Calculated properties

Cs2HgSnTe4 [I-42m] / PET-OMat-S (machine-learned potential) / atomic volume: 42 Å³/atom
Ca2LaCu [P4mm] / PBEsol / atomic volume: 30 Å³/atom
ordered Mg0.4Cd0.4Zn0.2S [Cm] / HSE06 / atomic volume: 23 Å³/atom
SrAu2P [I-4m2] / SevenNet-0 (machine-learned potential) / atomic volume: 24 Å³/atom
Sc3Zn4SnSi [P-6] / HSE06 / atomic volume: 18 Å³/atom
ordered In0.8Ga0.2As0.6Sb0.4 [R3m] / PBEsol / atomic volume: 30 Å³/atom
ordered Cd0.5Zn0.5S [Pmc2_1] / Stillinger-Weber (force field) / atomic volume: 22 Å³/atom
LaInPo2 [Amm2] / HSE06 / atomic volume: 33 Å³/atom
CoNi2Zn [I4/mmm] / r2SCAN+rVV10 / atomic volume: 11 Å³/atom
ordered Zn0.5Cd0.5SnAs2 [P1] / r²SCAN / atomic volume: 27 Å³/atom
Ag3AuIn4Sn4 [P-43m] / PBEsol / atomic volume: 24 Å³/atom
Co8Ga [I4/mmm] / PBEsol / atomic volume: 11 Å³/atom
Y2NBr3 [C2/m] / r²SCAN / atomic volume: 27 Å³/atom
Cu2ZrS3 [Cm] / PET-MAD-S 1.6 (machine-learned potential) / atomic volume: 18 Å³/atom
CuInTe2 [I-42d] / PET-OMat-S (machine-learned potential) / atomic volume: 31 Å³/atom; vs measured: volume = 29.33 Å³/atom (diffraction)
ordered ZnGeSb0.5P1.5 [C2] / r²SCAN / atomic volume: 22 Å³/atom
ordered Sc4SnSe0.5S2.5 [Immm] / PET-MAD-S 1.6 (machine-learned potential) / atomic volume: 20 Å³/atom
BaCu2Al [Pmmn] / PBEsol / atomic volume: 22 Å³/atom
HfTi2Rh4In [C2/m] / PET-OMAD-S (machine-learned potential) / atomic volume: 15 Å³/atom
BeCuAgCl4 [I-4] / GFN1-xTB (tight binding) / atomic volume: 24 Å³/atom
1T-CrS2 / SCAN+rVV10 / atomic volume: 16 Å³/atom
YCuOSe [P4/nmm] / MACE-MPA-0+D3(BJ) (machine-learned potential) / atomic volume: 16 Å³/atom
La2PdPtGe2N2 [P-4m2] / PET-OMat-S (machine-learned potential) / atomic volume: 18 Å³/atom
HfMoAs [P-62m] / r²SCAN / atomic volume: 17 Å³/atom
RuRhCoAl3 [P3m1] / MACE-MPA-0 (machine-learned potential) / atomic volume: 13 Å³/atom
TaNb4Si3 [I4/mcm] / PBEsol / atomic volume: 16 Å³/atom
Li4Ba4Bi3Sb [I4mm] / r²SCAN / atomic volume: 32 Å³/atom
Al3BAs2P2 [Cm] / r²SCAN / atomic volume: 19 Å³/atom
BaW3Se3 [P6_3/m] / r²SCAN / atomic volume: 23 Å³/atom
CaCu2Pd2Zn2 [Imm2] / PET-OMAD-S (machine-learned potential) / atomic volume: 15 Å³/atom
RhCuNi2Pd2 [I4mm] / PBEsol / atomic volume: 13 Å³/atom
orthorhombic Cu2GeSe3 [Imm2] / PET-MAD-S 1.6 (machine-learned potential) / atomic volume: 22 Å³/atom; vs measured: Cu2GeSe3 (Cc): volume = 21.48 Å³/atom (293 K, diffraction)